Calculated properties

Within r2SCAN+SOC, Li2IrIn (F-43m) (at 5 GPa) is found to have an atomic volume of 14.6 Å³ per atom. Experiment gives Li2IrIn (Fm-3m) at ambient pressure a volume of 17.01 Å³/atom (diffraction). Within PET-OMat-S (machine-learned potential), Ba$_{2}$CeWS$_{6}$ (P4/mmm) is found to have an atomic volume of 26.1 Å³ per atom. Within PET-OMAD-S (machine-learned potential), Ag$_{5}$CdAl$_{2}$ (Pmm2) is found to have an atomic volume of 16.6 Å³ per atom. Within GGA-PBE, NaBiS$_{2}$ (C2/m) is found to have an atomic volume of 24.4 Å³ per atom. Within optB88-vdW, NbO$_{2}$ (P6$_{3}$/mmc) is found to have an atomic volume of 12.4 Å³ per atom. In the lab, NbO2 (I41/a) shows a volume of 11.72 Å³/atom (diffraction). Cd2HgSSe2 (I-4m2) was studied in GGA-PBE, where its atomic volume equals 28.7 Å³ per atom. ordered W$_{0.5}$Mo$_{0.5}$S$_{2}$ (P-6m2) ((0001) in-plane biaxial strain of +3%) was studied in GFN1-xTB (tight binding) (remark: doubtful: it relaxed to a cell whose proportions differ from the given one's by over 8%), where its atomic volume equals 18.2 Å³ per atom. Within GGA-PBEsol, La$_{5}$Sn$_{3}$ (P6$_{3}$/mcm) is found to have an atomic volume of 32.8 Å³ per atom.